Simulation summary

- HfCuKSe3 (Cmcm): hybrid DFT (HSE06) calculated least direct gap 1.18 eV, calculated band gap with spin-orbit coupling 1.10 eV; vs measured: HfCuKSe3 (P21/m): band gap 1.3 eV (powder, diffuse reflectance)
- Mo3Bi2O12 (P-4): hybrid DFT (HSE06) calculated least direct gap 3.97 eV; vs measured: Mo3Bi2O12 (P21/c): band gap 2.88 eV
- defect chalcopyrite Al2ZnTe4: hybrid DFT (HSE06) calculated least direct gap 2.57 eV, calculated band gap with spin-orbit coupling 2.15 eV
- Al4Cd2S7 (Cmm2): r2SCAN+rVV10 calculated least direct gap 2.32 eV
- HgCs2SiTe4 (P2/c): hybrid DFT (HSE06) calculated least direct gap 1.77 eV
- Zn2La2SbAsO2 (P2/m): hybrid DFT (HSE06) calculated least direct gap 1.34 eV, density 6.36 g/cm³
- R-Nb2O5: hybrid DFT (HSE06) calculated least direct gap 4.43 eV, calculated band gap with spin-orbit coupling 3.72 eV; vs measured: Nb2O5 (amorphous): band gap 3.4 eV; Nb2O5 (orthorhombic, Pbam): band gap 3.5 eV
- Y2O2Te (I4/mmm): hybrid DFT (HSE06) calculated least direct gap 3.06 eV, calculated band gap with spin-orbit coupling 1.65 eV